Sc6AlSn in P4/mmm, neutral Al-on-Sn antisite, 32-atom cell, from the pure elements by GGA-PBEsol => E$_f$ 0.8 eV
AgHgSI in Pmma by GGA-PBEsol (remark: doubtful: it relaxed to a cell whose proportions differ from the given one's by over 8%) => atomic volume 28 Å³ per atom [measured: volume = 29.06 Å³/atom (diffraction)]
NaHf$_2$VF$_{11}$ in C2/m, substitutional O impurity at the F site (O$_\text{F}$) (site 1 of 5), 1-in-22 replacement by r²SCAN+D3(BJ) => cell spin magnetic moment 5 μ_B, maximum site-projected spin moment 2.050 μ_B
La$_8$Ge$_5$Bi in I$\bar{4}$, substitutional Sn impurity at the Ge site (Sn$_\text{Ge}$) (site 1 of 2), 1-in-10 replacement by GGA-PBEsol => DOS within ~0.4 eV of E$_F$ 0.660 states/eV per atom
NbSnPt$_2$S$_8$ in C2/m, neutral Pt-on-S antisite (Pt$_\text{S}$) (site 2 of 4), 24-atom supercell, elemental reference states by r2SCAN meta-GGA (remark: doubtful: it includes the strain energy of another functional's geometry) => E$_f$ 1.3 eV
hexagonal NbB$_2$, substitutional As impurity at the Nb site (As$_\text{Nb}$), 1-in-8 replacement by HSE06 hybrid DFT => DOS within ~0.4 eV of E$_F$ 0.269 states/eV per atom
Y$_3$Co in Pnma by HSE06 hybrid DFT (remark: doubtful: it includes the strain energy of another functional's geometry) => heat of formation 0.0 eV/atom
K2TeI4 in I4/mmm, neutral K vacancy, 28-atom cell by r2SCAN meta-GGA => avg. 1NN radial relaxation around the defect (+ outward, − inward) 0.050 angstrom, largest atomic shift in the host crystal 0.127 angstrom